We ran DFT (PBEsol) on Na4AuI2Cl (P2/m, #10) (remark: without LO-TO splitting) and found that its top zone-centre optical mode is 194 cm^-1.
We ran DFT (r2SCAN) on Ta5Cr (C2/m) (-2% uniaxial strain along [001]) and found that its wavenumber of the lowest-lying optical phonon at the Brillouin zone centre (negative if imaginary) is 101.6 cm^-1.
We ran r²SCAN+D3(BJ) on Cs2KAc3Te6 (cesium potassium actinium telluride) (C2/m, #12) and found that its atomic volume is 44.4 A^3/atom.
When VSn intermetallic (I4/mmm, #139) is calculated with HISS, the density of electronic states g(E) within roughly 0.2 eV on either side of the Fermi level is 0.474 states/eV per atom and the average v_F is 4.548 10⁵ m/s.
When Hf3TaPd2 (P4mm) is calculated with DFT-LDA (remark: doubtful: it includes the strain energy of another functional's geometry), the ΔH_f is -0.40 eV atom⁻¹.
When CdSn2O5 (Cmcm) is calculated with hybrid DFT (HSE06), the atomic volume is 14.0 A^3/atom.
We ran DFT (PBEsol) on BeZr intermetallic (Cmcm, #63) (remark: without LO-TO splitting) and found that its top zone-centre optical mode is 540 cm^-1.
When ordered Mg0.2Cd0.4Zn0.4Te (I-4m2, #119) is calculated with mBJ, the conduction-band effective mass is 0.17 mₑ.
When Sc4TiVNi6 (C2/m) (at 10 GPa) is calculated with BEEF-vdW, the calculated energy gap is 0.00 eV.
We ran DFT (r2SCAN) on NiAs-type TiSe (P63/mmc) (-2% biaxial strain in the (11-20) plane) and found that its wavenumber of the lowest-lying optical phonon at the Brillouin zone centre (negative if imaginary) is 176.1 cm^-1.
When Ba3Lu4O9 (barium lutetium oxide) (R3, #146) is calculated with hybrid DFT (HSE06), the calculated direct gap E_g,dir is 4.999 eV. In the lab, Ba3Lu4O9 (R3) shows a band gap of 5.64 eV (powder, diffuse reflectance).
When LiCuHgSiS4 (I-4, #82) is calculated with DFT (r2SCAN) (remark: doubtful), the harmonic mean of the directional hole effective masses is 3.470 mₑ.
We ran hybrid DFT (HSE06) on ordered Zn0.25Cd0.75S0.75Se0.25 (P3m1, #156) (at 1 GPa) and found that its calculated energy gap is 1.75 eV.
We ran DFT (r2SCAN) on TiTaPtAl5 intermetallic (P4/mmm, #123) and found that its ρ is 7.455 g/cc, its mean nearest-neighbour distance is 2.713 Å, its a-axis length is 3.837 Å, its unit-cell parameter c is 8.455 Å and its Pt-site bond length averaged over the 12 nearest neighbours is 2.792 Å.
When Fe3CoNi2 intermetallic (Pmmm, #47) is calculated with LDA (VWN), the magnetization M is 1.62 Bohr magnetons per atom.
When Rb3KH4 (Pm-3m) is calculated with DFT (PBEsol), the atomic volume is 25.1 A^3/atom.
When La2AgF8 (C2/m) is calculated with DFT (PBEsol), the atomic volume is 16.7 A^3/atom.
When Zr2AlN (zirconium aluminum nitride) (C2/m, #12) is calculated with hybrid DFT (HSE06), the atomic volume is 16.2 A^3/atom.
When HfTa2Nb2 intermetallic (C2/m, #12) (on the lattice of TiTa2Nb2) is calculated with DFT (r2SCAN) (remark: without LO-TO splitting), the top zone-centre optical mode is 172 cm^-1.
We ran DFT (PBEsol) on Zr2W2C3 (zirconium tungsten carbide) (R-3m, #166) and found that its room-temperature resistivity is 51.1 micro-ohm cm.
We ran r²SCAN+rVV10 on VRuGa intermetallic (I4mm, #107) and found that its atomic volume is 13.4 A^3/atom.
We ran mBEEF on ScMn2Si2 (scandium manganese silicide) (I4/mmm, #139) and found that its calculated energy gap is 0.00 eV.
When CuPt-type GaAs0.5Sb0.5 (+3% biaxial strain in the (0001) plane) is calculated with DFT-LDA, the atomic volume is 26.2 A^3/atom.
When BeHgZn2S4 (beryllium mercury zinc sulfide) (R3m, #160) (+1.5% uniaxial strain along [1-100], other dimensions held) is calculated with DFT (PBEsol), the wavenumber of the lowest-lying optical phonon at the Brillouin zone centre (negative if imaginary) is 30.02 cm^-1.
When ordered In0.5Ga0.5Bi (Pmm2, #25) is calculated with hybrid DFT (HSE06) (remark: doubtful), the average v_F is 12.29 10⁵ m/s.
When LaCoH6 (lanthanum cobalt hydride) (R-3m, #166) (-0.5% biaxial strain in the (0001) plane) is calculated with DFT (r2SCAN), the atomic volume is 8.4 A^3/atom.
When Mg2PbSiP4 (I-4, #82) is calculated with rVV10, the calculated direct gap E_g,dir is 1.051 eV.
When AgCu2Br4 (silver copper bromide) (I-4, #82) is calculated with MS2 (remark: doubtful: it includes the strain energy of another functional's geometry), the ΔH_f is -0.31 eV atom⁻¹.
We ran PBEsol+SOC on MgTaN2 (magnesium tantalum nitride) (R-3m, #166) (remark: doubtful: it includes the strain energy of another functional's geometry) and found that its ΔH_f is -1.23 eV atom⁻¹.
When RbTlPdF3Br (Pm, #6) (-1% biaxial strain in the (001) plane) is calculated with vdW-DF, the E_strain is 0.620 meV/atom and the ⟨σ_∥⟩ (tension positive) is -0.415 GPa.
When NiVF6 (R-3) (on the lattice of NiWF6) is calculated with DFT (r2SCAN) (remark: doubtful: the run may have ended in a false, metastable or unconverged electronic or spin state), the density of electronic states g(E) within roughly 0.2 eV on either side of the Fermi level is 0.665 states/eV per atom and the spin polarisation in the vicinity of the Fermi level is 100 %.
We ran hybrid DFT (HSE06) on CaHOBr (P63mc, #186) and found that its atomic volume is 17.6 A^3/atom.